Crystal & Symmetry & System & Theory & Remark & Result & observed \\
\hline
ScGe2BiTe5 & P3m1 & -1% biaxial strain in the (0001) plane & GW (G₀W₀@PBEsol) & - & computed direct gap E$_g$,dir 0.918 eV & - \\
bismuth(III) telluride & C2/m & - & HSE06+D3(BJ) & - & computed direct gap E$_g$,dir 1.035 eV & Bi2Te3 (R-3m): smallest direct gap = 0.18 eV \\
Pb4SnS3Se2 & I4/mmm & at 2 GPa & r2SCAN meta-GGA & - & computed direct gap E$_g$,dir 0.236 eV & - \\
BaSbTe$_2$F & P2$_1$/c & - & rVV10 & - & computed direct gap E$_g$,dir 0.637 eV & - \\
Ag$_2$Mg$_2$Sr$_3$Sb$_4$ & P$\bar{3}$m1 & cell parameters taken from Sr$_3$Mg$_2$Ag$_2$As$_4$ & r2SCAN meta-GGA & doubtful: the gap is so narrow that the bands may be crossed or inverted & computed direct gap E$_g$,dir 1.054 eV & - \\
germanium oxide & P6$_3$/mmc & - & r2SCAN meta-GGA & - & computed direct gap E$_g$,dir 3.649 eV & GeO2 (rutile, P42/mnm): band gap = 4.68 eV (10 K, optical absorption) \\
C$_{12}$H$_{10}$P$_2$Te$_2$ & P1 & - & MN15 & - & computed direct gap E$_g$,dir 3.376 eV & - \\
LuSbO$_4$ & I4$_1$/amd & cell parameters taken from LuVO$_4$ & MS-PBEl & - & computed direct gap E$_g$,dir 2.882 eV & - \\
C5H5Cl3Ti & P21/m & at 1 GPa & HSE06+D3(BJ) & - & computed direct gap E$_g$,dir 3.772 eV & - \\
carbon diselenide & P4$_2$/mnm & - & HSEsol & - & computed direct gap E$_g$,dir 2.931 eV & - \\
C$_{52}$H$_{46}$O$_4$ & P$\bar{1}$ & pressure: 1 GPa & SG4 & - & computed direct gap E$_g$,dir 1.865 eV & - \\
La2GeBr2 & R-3m & - & rVV10 & - & computed direct gap E$_g$,dir 0.432 eV & - \\
ordered Ba$_{0.5}$Sr$_{0.5}$Ca$_2$PAs & I4mm & cell parameters taken from BaSrCa$_4$P$_2$Sb$_2$ & DD-RSH-CAM & - & computed direct gap E$_g$,dir 2.249 eV & - \\
HfCa$_2$S$_4$ & Pbam & cell parameters taken from Sr$_2$HfS$_4$ & DD-RSH-CAM & - & computed direct gap E$_g$,dir 2.985 eV & - \\
elemental nitrogen & R$\bar{3}$c & applied [1$\bar{1}$00]–[11$\bar{2}$0] shear of +3.6% & HSE06+D3(BJ) & - & computed direct gap E$_g$,dir 9.438 eV & N2 (Pa-3): optical gap = 8.5 eV (film, 6 K, VUV absorption) \\
ordered WS$_{0.75}$Se$_{1.25}$ & Pm & ε$_{biax}$ = +1.6% in the (001) plane, all other strains zero & HSE06@PBE & - & computed direct gap E$_g$,dir 1.694 eV & - \\
CsInAs & C2/m & - & GGA-PBEsol & - & computed direct gap E$_g$,dir 0.849 eV & - \\
Ca3GeSe4 & P4/mmm & - & HSE06 hybrid DFT & - & computed direct gap E$_g$,dir 1.431 eV & - \\
MgZn3S3Te & P3m1 & - & PBEsol0 & - & computed direct gap E$_g$,dir 1.916 eV & - \\
trilithium tantalate & Pmn2$_1$ & - & DD-r2SCANH & - & computed direct gap E$_g$,dir 8.940 eV & Li3TaO4 (alloy, Fm-3m): smallest direct gap = 4.95 eV (diffuse reflectance) \\
CuAlSiTe4 & I-4 & -3% biaxial strain in the (001) plane & HSE06 hybrid DFT & - & computed direct gap E$_g$,dir 2.126 eV & - \\
GaZnAsS & R3m & -1.6% equibiaxial strain in (0001) & WC & - & computed direct gap E$_g$,dir 0.790 eV & - \\
Al$_3$Ga$_4$N$_2$As$_5$ & Imm2 & - & HSE06 hybrid DFT & - & computed direct gap E$_g$,dir 0.604 eV & - \\
Sn3Si3N8 & C2 & +0.5% uniaxial strain along [001] & DFT-LDA & - & computed direct gap E$_g$,dir 1.678 eV & - \\
C$_4$H$_7$BrINS$_2$ & Cc & pressure: 12 GPa & rVV10 & - & computed direct gap E$_g$,dir 2.130 eV & - \\
Sn$_2$Ba$_4$SO$_7$ & C2/m & - & HISS+SOC & - & computed direct gap E$_g$,dir 4.004 eV & - \\
NaYO2 & R-3m & - & DSH & - & computed direct gap E$_g$,dir 7.445 eV & - \\
C$_4$H$_8$I$_4$Sn & P$\bar{4}$2$_1$c & +0.5% equibiaxial strain in (110) & r2SCAN+D3(BJ) & - & computed direct gap E$_g$,dir 3.362 eV & - \\
Ru$_2$TiSi & Fm$\bar{3}$m & +1% [110] uniaxial strain, lateral dimensions fixed & HSE06 hybrid DFT & - & computed direct gap E$_g$,dir 1.173 eV & - \\
ZrPb$_2$O$_4$ & I4/mmm & - & DSH & - & computed direct gap E$_g$,dir 3.145 eV & - \\
ScYLa$_2$O$_6$ & P$\bar{6}$m2 & -3% [0001] uniaxial strain, lateral dimensions fixed & HSE06 hybrid DFT & - & computed direct gap E$_g$,dir 3.037 eV; strain energy per atom 20.30 meV atom⁻¹; applied uniaxial stress (σ > 0 for tension) -11.09 GPa & - \\
Al$_2$InYO$_6$ & Cm & - & HSE06 hybrid DFT & - & computed direct gap E$_g$,dir 4.417 eV & - \\